First-principles data

Task: estimate the AM05 result for the yttrium ruthenium gallium silicide YRu2GaSi [I4mm, no. 107].
Answer: formation energy -0.66 eV/atom

Q: What does PET-OMAD-S (machine-learned potential) give for AlLaSSe [Pm, no. 6]?
A: The volume is 23.2 Å³/atom.

Task: estimate the HSE06 result for B19′ NiTi (-1% [100] uniaxial strain).
Answer: volume 13.4 Å³/atom
When unstrained NiTi (P21/m) is measured, the volume is 13.73 Å³/atom (diffraction).

Q: What does LDA give for MgCl2 [P42/mnm]?
A: The computed band gap is 4.29 eV.
In experiments on MgCl2 (R-3m), the band gap is 9.2 eV.

Q: What does LDA give for the iron aluminum oxide FeAlO4 [P21/c, no. 14] (remark: not the ground state)?
A: The density of states within about 0.4 eV of the Fermi level is 0.464 states/eV per atom, the spin polarisation near the Fermi level is -3.46 % and the largest spin moment on one atom is 1.977 μB.

Q: What does r2SCAN give for Sn3Ge5 [Pmm2]?
A: The lattice constant a is 4.237 Å, the lattice constant b is 8.515 Å, the lattice constant c is 6.047 Å, the density is 5.474 g/cm³ and the mean distance to the nearest neighbour is 2.553 Å.

Q: What does PBEsol+D3(BJ) give for BeMg3SSeTe2 [Cm, no. 8] (remark: doubtful)?
A: The hole mass (harmonic mean over directions) is 0.562 m_e.

Q: What does r2SCAN give for Fr2Mn2Br5Cl [Amm2] (remark: not the ground state)?
A: The electron effective mass is 1.56 m_e.

Task: estimate the PBEsol result for the cadmium tin sulfide CdSnS2 [C2/m, no. 12] (+2.4% equibiaxial strain in (001), other strain components zero).
Answer: lowest optical phonon at the zone centre (negative if imaginary) 29.73 cm⁻¹

Task: estimate the optB88-vdW result for intermetallic CoNi2IrAl4 [Pmmm, no. 47].
Answer: formation energy -0.72 eV/atom

Q: What does HSE06 give for the barium strontium nickel silicide BaSrNi2Si2 [Imma, no. 74]?
A: The bulk modulus is 23 GPa.

Task: estimate the HSE06 result for intermetallic PtZn2Ga [P4/mmm, no. 123] (remark: without LO-TO splitting).
Answer: highest zone-center phonon 233 cm-1